DFT results

r2SCAN+D3(BJ)+SOC run on Sr-La-Pt compound Sr3LaPt8 (Cm) finished: density of states within about 0.4 eV of the Fermi level = 0.567 states/eV per atom
PBEsol run on potassium thorium tin selenide K2ThSnSe4 (P2/m), neutral thorium-on-potassium antisite (Th_K) (site 2 of 2), 32-atom cell (remark: doubtful) finished: net spin moment of the cell = 0.105 μB, largest spin moment on one atom = 0.021 μB
revM11 run on Pt2S3Se (Pm), neutral vacant sulfur site (Va_S) (site 2 of 3), 24-atom cell (remark: doubtful) finished: calculated widest gap near the Fermi level = 4.070 eV, calculated gap between filled and empty levels = 4.070 eV
HSE06 run on Ge3Si3C8 (R3m), substitutional arsenic on the germanium site (As_Ge) (site 2 of 3), 16.7% As finished: calculated gap between filled and empty levels = 0.000 eV
MS-B86bl run on (100) In2AlAsSb2 surface (I-4m2), 6.6 Å film finished: electron affinity = 4.46 eV
r²SCAN run on strontium nickel copper silicide SrNiCuSi (P-6m2), substitutional silver on the copper site (Ag_Cu), 1 in 8 finished: density of states within about 0.4 eV of the Fermi level = 0.465 states/eV per atom
PBEsol run on calcium copper antimonide CaCuSb (P63/mmc) finished: density of states within about 0.4 eV of the Fermi level = 0.173 states/eV per atom
HSE06 run on Sc2In2GaN5 (C2/m), (110) surface, 12.1 Å film finished: electron affinity = 3.12 eV
r²SCAN run on mullite-type Bi2Fe4O9, substitutional sulfur on the oxygen site (S_O) (site 3 of 4), 1 in 18 (remark: not the ground state) finished: substitution energy = 2.45 eV
r²SCAN run on Mo-Co-Al compound Mo3Co3Al2 (R32), (10-10) slab, 6.0 Å film finished: surface energy = 2.43 J/m2
SevenNet-l3i5 (machine-learned potential) run on Th2PAsO (P2/m) finished: elastic Debye temperature = 218.2 K
r2SCAN+rVV10 run on V12MnAl3 (Pmmm) finished: density of states within about 0.4 eV of the Fermi level = 1.077 states/eV per atom
GW (G0W0@r2SCAN) run on Li4HF3 (Pm-3m), neutral vacant hydrogen site (Va_H), 32-atom cell finished: calculated gap between filled and empty levels = 4.510 eV
r²SCAN run on cadmium lead sulfide CdPb5S6 (C2/m) finished: hole mass (harmonic mean over directions) = 0.487 m_e, shear modulus (Hill average) = 27.57 GPa, Young's modulus (Hill average) = 71.03 GPa, energy of mixing from PbS and CdS in the Fm-3m structure = 12.95 meV/atom, Poisson's ratio (Hill average) = 0.288, longitudinal speed of sound in a polycrystal = 3.579 km/s
SevenNet-0 (machine-learned potential) run on strontium scandium bismuth oxide Sr2ScBiO6 (P21/c), (010) slab, 11.6 Å film finished: surface energy = 0.96 J/m2
WC run on calcium nickel oxide CaNi4O8 (R-3m), substitutional antimony on the nickel site (Sb_Ni) (site 2 of 2), 1 in 8 finished: density of states within about 0.4 eV of the Fermi level = 0.469 states/eV per atom, spin polarisation near the Fermi level = 36.09 %, net spin moment of the cell = 4.852 μB, largest spin moment on one atom = 1.475 μB
LDA run on K-Cd-Sn compound K2CdSn (Cmcm), neutral native tin interstitial (Sn_i), 32-atom cell finished: net spin moment of the cell = 0.000 μB, largest spin moment on one atom = 0.000 μB
r2SCAN+rVV10 run on vanadium phosphide VP (I41md) finished: volume = 13.1 Å³/atom [measured: VP (P63/mmc): volume = 13.62 Å³/atom (diffraction)]
r2SCAN+rVV10 run on MoWCl6Br2 (Imm2) finished: mean distance from Mo to its 7 nearest neighbours = 2.472 Å
r²SCAN run on barium gadolinium palladium oxide BaGd2PdO5 (P4/mbm), (101) slab, 4.4 Å film finished: surface energy = 1.24 J/m2
r²SCAN run on magnesium cobalt germanide MgCoGe (P4/nmm), (100) slab, 13.4 Å film finished: work function = 4.32 eV
HSE06+D3(BJ) run on PtInF6 (C2/m), sheet, 2 layers finished: calculated band gap = 0.00 eV
SOGGA11 run on Zr4Zn2In5 (P2/m) finished: density of states within about 0.4 eV of the Fermi level = 0.502 states/eV per atom
HSE06 run on rubidium palladium iodide Rb2PdI6 (I4/m) finished: lattice constant a = 7.974 Å, lattice constant c = 11.77 Å, density = 4.611 g/cm³, mean distance to the nearest neighbour = 2.940 Å, shortest distance between two atoms = 2.679 Å